2H-MoTe2 (P63/mmc): theory against experiment

### Lattice constant c
| source | value | notes |
|---|---|---|
| rev-vdW-DF2 | 14.06 Å | calculated |
| r2SCAN+rVV10 | 14.2 Å | calculated |
| rVV10 | 14.23 Å | calculated |
| expt. | 13.91 Å | single crystal, 100 K, single-crystal X-ray diffraction |
| expt. | 14 Å | C7 |
| expt. | 13.97 Å | hexagonal |

### Cohesive energy
| source | value | notes |
|---|---|---|
| r2SCAN | 3.69 eV/atom | calculated |
| the RPA on formation and cohesion (on PBEsol's orbitals) | 3.92 eV/atom | calculated |
| r2SCAN+rVV10 | 3.98 eV/atom | calculated |
| PBE | 3.98 eV/atom | calculated |
| expt. | 4.05 eV per atom | heats of formation |

### Direct gap
| source | value | notes |
|---|---|---|
| DD-PBE0 | 1.25 eV | calculated |
| vdW-DF2 | 0.75 eV | calculated |
| rSCAN | 1.07 eV | calculated |
| PBE | 1.01 eV | calculated |
| r2SCANh | 1.49 eV | calculated |
| vdW-DF3-opt2 | 1.00 eV | calculated |
| SCAN | 1.09 eV | calculated |
| TM | 1.01 eV | calculated |
| PBEsol | 1.01 eV | calculated |
| GW (G0W0 from r2SCAN) | 1.28 eV | calculated |
| GW (G0W0 from PBE) | 1.30 eV | calculated |
| HSE06@PBE | 1.46 eV | calculated |
| r2SCAN | 1.08 eV | calculated |
| HSE06 | 1.41 eV | calculated |
| expt. | 1.03 eV | smallest direct gap, room-temperature photoluminescence |

### Electronic dielectric constant
| source | value | notes |
|---|---|---|
| HSE06 | 14.9 | calculated |
| r2SCAN with independent particles and HSE06's gap | 15.4 | calculated |
| r2SCAN | 15.45 | calculated |
| r2SCAN and r2SCAN+rVV10 | 15.5 | calculated |
| r2SCAN+rVV10 shifted to the HSE06 gap | 15 | calculated |
| an independent-particle absorption spectrum (r2SCAN, shifted to HSE06's gap), by independent particles | 15.66 | calculated |
| r2SCAN+rVV10 and r2SCAN | 15.46 | calculated |
| HSE06, on the structure from r2SCAN+D4 | 14.71 | calculated |
| an independent-particle absorption spectrum (r2SCAN+D4, shifted to HSE06's gap), by independent particles | 14.84 | calculated |
| HSE06, on the structure from r2SCAN+rVV10 | 14.86 | calculated |
| expt. | 20.3 | 2H, in the basal plane, infrared reflectivity |

### Highest zone-center phonon (calculated without LO-TO splitting)
| source | value | notes |
|---|---|---|
| rVV10 | 273.1 cm⁻¹ | calculated |
| r2SCAN+rVV10 | 293 cm⁻¹ | calculated |
| rev-vdW-DF2 | 284.6 cm⁻¹ | calculated |
| vdW-DF-cx | 291.8 cm⁻¹ | calculated |
| LDA | 295.1 cm⁻¹ | calculated |
| r2SCAN | 291 cm⁻¹ | calculated |
| optB88-vdW | 278 cm⁻¹ | calculated |
| expt. | 290 cm⁻¹ | micro-Raman |

### Density
| source | value | notes |
|---|---|---|
| r2SCAN+D4 | 7.51 g/cm³ | calculated |
| optB86b-vdW | 7.67 g/cm³ | calculated |
| vdW-DF-cx | 7.88 g/cm³ | calculated |
| rev-vdW-DF2 | 7.66 g/cm³ | calculated |
| r2SCAN+rVV10 | 7.568 g/cm³ | calculated |
| derived from the RPA on the volume (on r2SCAN's orbitals) | 7.57 g/cm³ | calculated |
| r2SCANh | 7.27 g/cm³ | calculated |
| rVV10 | 7.31 g/cm³ | calculated |
| r2SCAN | 7.2 g/cm³ | calculated |
| vdW-DF3-opt2 | 7.72 g/cm³ | calculated |
| PBE | 6.94 g/cm³ | calculated |
| expt. | 7.7 g/cm³ | - |
| expt. | 7.8 g/cm³ | 2H (α) |

### Lattice constant a
| source | value | notes |
|---|---|---|
| rev-vdW-DF2 | 3.534 Å | calculated |
| r2SCAN+rVV10 | 3.546 Å | calculated |
| rVV10 | 3.598 Å | calculated |
| expt. | 3.518 Å | diffraction |
| expt. | 3.517 Å | trigonal prismatic coordination |
| expt. | 3.519 Å | 2H, slightly Te-deficient, MoTe2-x with x 0.01 to 0.1 |

### C44
| source | value | notes |
|---|---|---|
| LDA | 26.26 GPa | calculated |
| r2SCAN+rVV10 | 18.1 GPa | calculated |
| rev-vdW-DF2 | 20.7 GPa | calculated |
| expt. | 25 GPa | Raman interlayer shear mode frequencies |

### Band gap
| source | value | notes |
|---|---|---|
| G0W0 from r2SCAN | 1.06 eV | calculated |
| HSE06 | 1.19 eV | calculated |
| GW (G0W0 from r2SCAN) | 1.07 eV | calculated |
| HISS | 1.23 eV | calculated |
| GW (G0W0 from PBE) | 0.97 eV | calculated |
| evGW0@PBEsol | 0.99 eV | calculated |
| LDA | 0.69 eV | calculated |
| r2SCAN | 0.88 eV | calculated |
| PBEsol | 0.69 eV | calculated |
| HSE03 | 1.05 eV | calculated |
| GW (G0W0 from PBEsol) | 0.96 eV | calculated |
| PBE | 0.73 eV | calculated |
| GLLB-SC | 1.15 eV | calculated |
| LAK | 0.94 eV | calculated |
| expt. | 0.86 eV | 2H, 300 K, near-infrared transmission in diamond anvil cell |
| expt. | 1.0 eV | 2H |
| expt. | 0.83 eV | 2H hexagonal |

### Bulk modulus
| source | value | notes |
|---|---|---|
| r2SCAN+rVV10 | 40 GPa | calculated |
| rev-vdW-DF2 | 40.17 GPa | calculated |
| r2SCAN | 27 GPa | calculated |
| r2SCAN+D4 | 37 GPa | calculated |
| LDA | 47.1 GPa | calculated |
| expt. | 39.4 GPa | by x-ray diffraction under pressure, on a powder |
| expt. | 39.41 GPa | powder, synchrotron X-ray diffraction in a diamond anvil cell |